hexagonal GaSc2CuO5 in P-6m2 by r²SCAN → E_f -2.79 eV/atom
L10 PtFe by r²SCAN → E_f -0.34 eV/atom [measured: formation enthalpy -45.9 kJ/mol (give or take 0.02)]
orthorhombic Ga2Rh2NiMn in Immm, (0 1 0) slab by r²SCAN → electron work function 4.73 eV
trigonal AlBe3AsTe3 in P3m1, (11-21) slab by r2SCAN+rVV10 (remark: may be polar) → E_surf 0.80 J/m^2
CsLaRu4As4 in P4/mmm by r²SCAN → modulus of rigidity 36 GPa, Young's modulus (Y) 93 GPa
orthorhombic Al2MgAs2Te in Cmc21, carriers: holes by HSE06 with spin-orbit coupling where it matters, averaged at 300 K, over all directions → average effective mass of holes with the HSE06 hybrid functional 0.58 m0
Mo6CTe8 in R-3 by r²SCAN → net magnetic moment μ 0.00 μB per atom
cubic Mo2ZnO4 in Fd-3m by r2SCAN+U → net magnetic moment μ 0.00 μB per atom
Mg5Zn2O7 in R-3m by HSE06 → mean atomic volume 9.4 Å³/atom
orthorhombic Tl3AsO4 in Pmn21 by HSE06 → theoretical E_gap 3.36 eV
monoclinic ScFrTe2 in C2/c, (0 0 1) slab by r²SCAN → E_surf 0.16 J/m^2
orthorhombic LiSi2N3 in Cmc21 by DD-r2SCANH → theoretical E_gap 7.63 eV [measured: band gap 6.4 eV (powder)]
monoclinic Ti4Sc3Mn5O16 in P2/m, neutral vacancy on the O sublattice, μ_O at the O-rich limit by r²SCAN → energy of formation 5.38 eV
monoclinic AuCu5Pt14Na9Rb in C2/m by PBEsol → E_f -0.19 eV/atom
orthorhombic Fe2MnB in Pnma, (0 1 0) slab by r²SCAN → E_surf 2.58 J/m^2
hexagonal GaCuLa4As2F2 in P63/mmc by r²SCAN → bulk elastic modulus 73 GPa